Computed values

Calculations on AuGaO2 (space group R-3m, No. 166) with HSE06 yield a lattice constant a of 3.014 Å, a lattice constant c of 18.36 Å, a density of 10.30 g/cm³, a mean distance to the nearest neighbour of 2.019 Å, a shortest distance from O to its first shell of neighbours of 1.999 Å and a longest distance from O to its first shell of neighbours of 2.078 Å. Calculations on V2Ni (space group Fmmm, No. 69) (+1% biaxial strain in the (010) plane) with r2SCAN (remark: doubtful) yield a lattice constant a of 3.270 Å. With r2SCAN, we obtain for Nb8Ag (space group I4/mmm) (-1% biaxial strain in the (001) plane) a lattice constant a of 9.673 Å, a lattice constant c of 3.429 Å, a density of 8.811 g/cm³, a mean distance to the nearest neighbour of 2.826 Å, a shortest distance from Ag to its first shell of neighbours of 2.881 Å and a longest distance from Ag to its first shell of neighbours of 3.429 Å. Experimentally, unstrained Si (diamond cubic, Fd-3m) has a density of 2329 kg/m³ (298 K). With r2SCAN, we obtain for bct Si (space group I4/mmm, No. 139) (-0.75% uniaxial strain along [001]) a lattice constant a of 6.660 Å, a lattice constant c of 3.813 Å, a density of 2.206 g/cm³, a mean distance to the nearest neighbour of 2.335 Å, a shortest distance from Si to its first shell of neighbours of 2.335 Å and a longest distance from Si to its first shell of neighbours of 2.377 Å. In experiments on Cd2V2O7 (C2/m), a = 7.079, c = 4.976 Å (powder X-ray diffraction, on the paper's own axes). With r2SCAN, we obtain for Cd2V2O7 (space group C2/m, No. 12) a lattice constant a of 7.058 Å, a lattice constant b of 9.063 Å, a lattice constant c of 5.006 Å, a density of 4.668 g/cm³, a mean distance to the nearest neighbour of 1.808 Å and a β of the conventional cell of 102.9 °. In the lab, unstrained BeTe (sphalerite, F-43m) shows a = 5.626 Å (298 K). In the lab, unstrained BeTe (zincblende, F-43m) shows a density of 5.09 g/cm³ (calculated (X-ray) density). With r2SCAN, we obtain for B3 BeTe (+1% biaxial strain in the (111) plane) a lattice constant a of 5.693 Å, a density of 4.917 g/cm³, a mean distance to the nearest neighbour of 2.452 Å, a shortest distance from Te to its first shell of neighbours of 2.452 Å, a longest distance from Te to its first shell of neighbours of 2.470 Å and a strain normal to the (111) plane of -0.379 %. With r2SCAN, we obtain for PtNi2Si (space group I4/mcm, No. 140) a lattice constant a of 5.056 Å, a lattice constant c of 7.480 Å, a density of 11.83 g/cm³ and a mean distance to the nearest neighbour of 2.361 Å. Calculations on MgGeAs2 (space group I-42d) with HSE06 yield a lattice constant a of 5.967 Å, a lattice constant c of 11.11 Å, a density of 4.144 g/cm³, a mean distance to the nearest neighbour of 2.483 Å, a shortest distance from Mg to its first shell of neighbours of 2.620 Å and a longest distance from Mg to its first shell of neighbours of 2.620 Å. Calculations on MnAlSn (space group Pnma, No. 62) (-1.6% biaxial strain in the (001) plane) with HSE06 yield a lattice constant a of 6.406 Å, a lattice constant b of 3.177 Å, a lattice constant c of 8.774 Å, a density of 7.463 g/cm³, a mean distance to the nearest neighbour of 2.580 Å and a shortest distance from Mn to its first shell of neighbours of 2.553 Å. Experimentally, unstrained VSe (NiAs type, P63/mmc) has a = 3.58, c = 5.98 Å (composition may deviate from nominal). With r2SCAN, we obtain for VSe (space group P63/mmc) (-2% uniaxial strain along [0001]) (remark: not the ground state) a lattice constant a of 3.808 Å, a lattice constant c of 6.075 Å, a density of 5.654 g/cm³, a mean distance to the nearest neighbour of 2.672 Å, a shortest distance from Se to its first shell of neighbours of 2.672 Å and a longest distance from Se to its first shell of neighbours of 2.672 Å. Calculations on GeSi11C2 (space group R3m) (-1.6% uniaxial strain along [0001]) with r2SCAN yield a lattice constant a of 3.665 Å, a lattice constant c of 62.42 Å, a density of 2.783 g/cm³, a mean distance to the nearest neighbour of 2.161 Å, a shortest distance from Ge to its first shell of neighbours of 2.295 Å and a longest distance from Ge to its first shell of neighbours of 2.347 Å. With r2SCAN, we obtain for IrRh2Si2 (space group C2/m) a lattice constant a of 6.848 Å, a lattice constant b of 3.959 Å, a lattice constant c of 5.132 Å, a density of 10.84 g/cm³, a mean distance to the nearest neighbour of 2.402 Å and a mean distance from Ir to its 11 nearest neighbours of 2.662 Å. With PBEsol, we obtain for La2MgZnN (space group P4/mmm) (at 3 GPa) a lattice constant a of 5.037 Å, a lattice constant c of 4.153 Å, a density of 6.012 g/cm³, a mean distance to the nearest neighbour of 2.491 Å, a shortest distance from Mg to its first shell of neighbours of 2.077 Å and a longest distance from Mg to its first shell of neighbours of 2.077 Å. Calculations on TiGeO4 (space group Cmmm, No. 65) (-1.5% uniaxial strain along [001]) with r2SCAN yield a lattice constant a of 6.427 Å, a lattice constant b of 6.449 Å, a lattice constant c of 2.859 Å, a density of 5.171 g/cm³, a mean distance to the nearest neighbour of 1.904 Å and a shortest distance from O to its first shell of neighbours of 1.884 Å. When CaSiO3 (Pm-3m) is measured, the density is 4.25 g/cm³ (perovskite). Calculations on cubic CaSiO3 perovskite (space group Pm-3m, No. 221) with r2SCAN yield a lattice constant a of 3.571 Å, a density of 4.236 g/cm³ and a mean distance to the nearest neighbour of 1.933 Å. With r2SCAN, we obtain for Y2CrN (space group R-3m, No. 166) a lattice constant a of 3.449 Å, a density of 4.951 g/cm³, a mean distance to the nearest neighbour of 2.631 Å, a shortest distance from Cr to its first shell of neighbours of 3.276 Å and a longest distance from Cr to its first shell of neighbours of 3.449 Å. With r2SCAN+D3(BJ), we obtain for LaY2F3At6 (space group Cm, No. 8) a lattice constant a of 7.253 Å, a lattice constant b of 12.56 Å, a lattice constant c of 8.479 Å, a density of 7.325 g/cm³, a mean distance to the nearest neighbour of 2.810 Å and a β of the conventional cell of 106.6 °. Experimentally, CuI (F-43m) has a = 6.08 Å (zincblende, X-ray diffraction) and a density of 5.62 g/cm³ (288 to 298 K). With PBEsol, we obtain for γ-CuI a lattice constant a of 5.937 Å, a density of 6.046 g/cm³, a mean distance to the nearest neighbour of 2.571 Å, a shortest distance from I to its first shell of neighbours of 2.571 Å and a longest distance from I to its first shell of neighbours of 2.571 Å. Measurements on Nb3Sn (Pm-3n) find a = 5.29 Å and a density of 8.92 g/cm³ (Cr3Si type, from X-ray cell, X-ray density). Calculations on A15 Nb3Sn with r2SCAN yield a lattice constant a of 5.305 Å, a density of 8.841 g/cm³ and a mean distance to the nearest neighbour of 2.731 Å. Calculations on La3ZnIn2 (space group P4/mmm, No. 123) (+2.25% biaxial strain in the (001) plane) with r2SCAN yield a lattice constant a of 3.920 Å, a lattice constant c of 11.71 Å, a density of 6.571 g/cm³, a mean distance to the nearest neighbour of 3.360 Å, a shortest distance from Zn to its first shell of neighbours of 3.275 Å and a longest distance from Zn to its first shell of neighbours of 3.275 Å. With r2SCAN, we obtain for LaRh2Zn3 (space group P6/mmm, No. 191) (+1% uniaxial strain along [1-100]) a lattice constant a of 5.467 Å, a lattice constant c of 4.086 Å, a density of 8.550 g/cm³, a mean distance to the nearest neighbour of 2.670 Å, a shortest distance from Rh to its first shell of neighbours of 2.578 Å and a longest distance from Rh to its first shell of neighbours of 2.578 Å. With PBEsol, we obtain for Sr2Rh (space group Fm-3m, No. 225) a lattice constant a of 7.208 Å, a density of 4.933 g/cm³ and a mean distance to the nearest neighbour of 3.121 Å. Measurements on Bi2S3 (Pnma) find a = 11.322 Å (powder X-ray diffraction, on the paper's own axes) and a density of 6.81 g/cm³ (bismuthinite, calculated from cell, X-ray). Calculations on bismuthinite (Bi2S3) (space group Pnma) with HSE06+D3 yield a lattice constant a of 11.42 Å, a lattice constant b of 3.964 Å, a lattice constant c of 11.08 Å, a density of 6.804 g/cm³, a mean distance to the nearest neighbour of 2.628 Å and a shortest distance from S to its first shell of neighbours of 2.583 Å. With r2SCAN, we obtain for MgCd5S4Se2 (space group Cm, No. 8) a lattice constant a of 15.47 Å, a lattice constant b of 4.197 Å, a lattice constant c of 9.981 Å, a density of 4.634 g/cm³, a mean distance to the nearest neighbour of 2.540 Å and a β of the conventional cell of 105.2 °. With r2SCAN, we obtain for Nb5Fe (space group P4/mmm) a lattice constant a of 3.243 Å, a lattice constant c of 9.680 Å, a density of 8.491 g/cm³, a mean distance to the nearest neighbour of 2.783 Å, a shortest distance from Fe to its first shell of neighbours of 2.737 Å and a longest distance from Fe to its first shell of neighbours of 2.737 Å. With r2SCAN, we obtain for Au2GeS3 (space group Cmc21, No. 36) (remark: doubtful: two programs disagree under PBEsol) a lattice constant a of 12.35 Å. With r2SCAN+rVV10, we obtain for Ta2WMoSe8 (space group P3m1) a lattice constant a of 3.379 Å, a lattice constant c of 26.05 Å, a density of 8.209 g/cm³ and a mean distance to the nearest neighbour of 2.561 Å. With r2SCAN, we obtain for TiAs (space group P-6m2, No. 187) a lattice constant a of 3.485 Å, a lattice constant c of 3.344 Å, a density of 5.799 g/cm³, a mean distance to the nearest neighbour of 2.616 Å, a shortest distance from As to its first shell of neighbours of 2.616 Å and a longest distance from As to its first shell of neighbours of 2.616 Å. With HSE06, we obtain for Cd3HgSSe3 (space group Amm2, No. 38) a lattice constant a of 4.308 Å, a lattice constant b of 8.611 Å, a lattice constant c of 12.16 Å, a density of 5.938 g/cm³, a mean distance to the nearest neighbour of 2.608 Å and a mean distance from Cd to its 4 nearest neighbours of 2.636 Å. Experiment gives unstrained AuSn (hP4, P63/mmc) a = 4.322, c = 5.523 Å. Experiment gives unstrained AuSn (δ, NiAs type, P63/mmc) a density of 11.74 g/cm³. Calculations on δ-AuSn (space group P63/mmc, No. 194) (-1.2% biaxial strain in the (0001) plane) with r2SCAN yield a lattice constant a of 4.306 Å, a lattice constant c of 5.631 Å, a density of 11.59 g/cm³, a mean distance to the nearest neighbour of 2.836 Å, a shortest distance from Au to its first shell of neighbours of 2.816 Å and a longest distance from Au to its first shell of neighbours of 2.857 Å. Calculations on Li2CdSiSe2STe (space group Cm, No. 8) (+2.4% biaxial strain in the (001) plane) with r2SCAN yield a lattice constant a of 8.418 Å, a lattice constant b of 8.368 Å, a lattice constant c of 6.941 Å, a density of 3.938 g/cm³, a mean distance to the nearest neighbour of 2.361 Å and a shortest distance from Te to its first shell of neighbours of 2.526 Å. Experiment gives Cu2GeS3 (Cc) a = 6.439, b = 11.316, c = 6.416 Å (powder XRD, on the paper's own axes). Experiment gives unstrained Cu2GeS3 (Cc) a density of 4.36 g/cm³. With r2SCAN, we obtain for monoclinic Cu2GeS3 (+1.5% biaxial strain in the (010) plane) a lattice constant a of 6.519 Å, a lattice constant b of 11.09 Å, a lattice constant c of 6.540 Å, a density of 4.396 g/cm³, a mean distance to the nearest neighbour of 2.258 Å and a shortest distance from S to its first shell of neighbours of 2.217 Å.